Compound; Symmetry; System; lab value; Theory; Remark; Result
Se2S; P1; -3.6% biaxial strain in the (001) plane; -; HSE06+D3; -; mean electron mass 0.43 m_e
BaCaMnO4; I4mm; -; -; HSE06; -; "density 5.324 g/cm³; mean distance to the nearest neighbour 2.072 Å; lattice constant a 3.796 Å; lattice constant c 12.83 Å; mean distance from the Ca site to its 9 nearest neighbours 2.604 Å"
BC2V6; R-3; (0001) biaxial strain, ε = +0.5%; -; SevenNet-0 (machine-learned potential); -; "energy relative to the unstrained cell 0.380 meV/atom; mean in-plane stress, positive in tension 1.081 GPa"
Rb2PbS2; Ibam; -; -; PET-OMAD-S (machine-learned potential); -; energy of formation -0.84 eV/atom
Zr2FeSi2; C2/m; -; -; HSE06; -; elastic Debye temperature 564.1 K
YbPdAs; P-62m; under an applied pressure of 6 GPa; -; HSE06; doubtful: the pseudopotential, basis or grid may have caused an error; density of states within about 0.2 eV of the Fermi level 0.336 states/eV per atom
Be2Sn2P3As; C2; -; -; r2SCAN; -; "transverse speed of sound in a polycrystal 3.508 km/s; elastic Debye temperature 422.5 K"
C4H11NO2; P21/c; under an applied pressure of 1.5 GPa; C4H11NO2 (P21/c) at ambient pressure: volume 7.95 Å³/atom (200 K, diffraction); rVV10; -; volume 7.0 Å³/atom